Calculated properties

Li₄MnVP₃O₁₂ (P1, triclinic)
functional: PET-OMat-S (machine-learned potential)
atomic volume: 12 Å³ per atom

BaPb₂Te₃ (P3̄m1, trigonal)
functional: vdW-DF2
atomic volume: 42 Å³ per atom

Ni3S2 (Cmcm)
functional: MACE-MPA-0 (machine-learned potential)
atomic volume: 12 Å³ per atom
experiment: Ni3S2 (R32): volume = 13.60 Å³/atom (diffraction)

Cr₃Ni (Pm3̄n, cubic), +0.5% isotropic strain within the (001) plane
functional: MEAM (force field)
atomic volume: 12 Å³ per atom

Ti₃Mo₄ (I4/mmm, tetragonal), -0.8% isotropic strain within the (001) plane
functional: HSEsol
atomic volume: 15 Å³ per atom

Ga₃Al₄P₆As (R3m, rhombohedral), +2.4% isotropic strain within the (0001) plane
functional: PBEsol
atomic volume: 21 Å³ per atom

Ag₄In₄Se₅S₃ (P1, triclinic), +2% isotropic strain within the (001) plane
functional: PBEsol
atomic volume: 26 Å³ per atom

Ga₂Al₃P₅ (R3m, rhombohedral), under uniaxial strain of +2.4% in the [112̄0] direction
functional: PET-MAD-S 1.6 (machine-learned potential)
atomic volume: 21 Å³ per atom

RbMgBiCl₆ (P312, trigonal), at 4.5 GPa
functional: PBEsol
atomic volume: 26 Å³ per atom

Ag₃Ni₃Al (R3m, rhombohedral)
functional: EAM (force field)
atomic volume: 15 Å³ per atom

Rh₃Co (Pm3̄m, cubic), under uniaxial strain of +1.5% in the [110] direction
functional: SevenNet-l3i5 (machine-learned potential)
atomic volume: 13 Å³ per atom

HfTaO₄ (C2/m, monoclinic)
functional: PET-OMat-S (machine-learned potential)
atomic volume: 14 Å³ per atom

Sc2SbO2 (I4/mmm)
functional: SevenNet-l3i5 (machine-learned potential)
atomic volume: 17 Å³ per atom

Hf₂FeSi₂ (C2/m, monoclinic)
functional: PET-OMat-S (machine-learned potential)
atomic volume: 16 Å³ per atom

Pb₄SSe₂Te (R3m, rhombohedral)
functional: PBEsol
atomic volume: 29 Å³ per atom

Cs₂Li₄WO₆ (P3̄m1, trigonal)
functional: r2SCAN
atomic volume: 13 Å³ per atom

La₃Li₂Sn₂ (Immm, orthorhombic), +2.4% isotropic strain within the (001) plane
functional: PBEsol
atomic volume: 29 Å³ per atom

SrPb₂SnTe₃S (Pm, monoclinic)
functional: PET-MAD-S 1.6 (machine-learned potential)
atomic volume: 34 Å³ per atom

TaNb₅C₆ (R32, rhombohedral)
functional: PBEsol
atomic volume: 13 Å³ per atom

Al₅As₄Bi (I4̄, tetragonal)
functional: r2SCAN
atomic volume: 24 Å³ per atom

A15 V₃Au, under uniaxial strain of -1% in the [110] direction
functional: PBEsol
atomic volume: 14 Å³ per atom
experiment: unstrained V3Au (Pm-3m): volume = 15.57 Å³/atom (diffraction)

SnCl₂F (I4/mmm, tetragonal), at 2 GPa
functional: HSE06
atomic volume: 28 Å³ per atom

LuInAl₂O₆ (P4/mmm, tetragonal)
functional: rev-vdW-DF2
atomic volume: 10 Å³ per atom

B5PAs4 (R3m)
functional: SCAN
atomic volume: 13 Å³ per atom